Computed values

SevenNet-l3i5+D3(BJ) (machine-learned potential) run on C14Cl8S2 (space group P21/c) (remark: without LO-TO splitting) finished: highest zone-center phonon frequency = 1530 cm-1
PBEsol run on CuCo₉WTi (space group R3m, no. 160), under uniaxial strain of +1.5% in the [11̄00] direction finished: volume = 11.1 Å³/atom
MACE-MPA-0 (machine-learned potential) run on PbSnGe₂ (space group Pmc2₁, no. 26) finished: shear modulus (Hill average) = 17.27 GPa, Young's modulus (Hill average) = 45.11 GPa, Poisson's ratio (Hill average) = 0.306, longitudinal speed of sound in a polycrystal = 3.093 km/s, transverse speed of sound in a polycrystal = 1.634 km/s, elastic Debye temperature = 174.5 K
HSE06 run on tetragonal rutile vanadium dioxide finished: net magnetic moment = 0.33 μB/atom
PBEsol run on neodymium gallate (NdGaO₃) (space group Pm3̄m, no. 221) finished: volume = 11.2 Å³/atom; vs experiment: NdGaO3 (Pnma): volume 11.44 Å³/atom (diffraction)
rVV10 run on CsCl-type NpAs (space group Pm-3m) finished: formation energy = -0.68 eV/atom
r²SCAN run on CrInCs₂I₆ (space group Fm3̄m, no. 225) (remark: not the ground state) finished: largest spin moment on one atom = 3.269 μB
rev-vdW-DF2 run on AsOF (space group P2₁, no. 4), (010) biaxial strain, ε_∥ = +1%, ε_⊥ = 0 finished: calculated smallest direct gap = 4.322 eV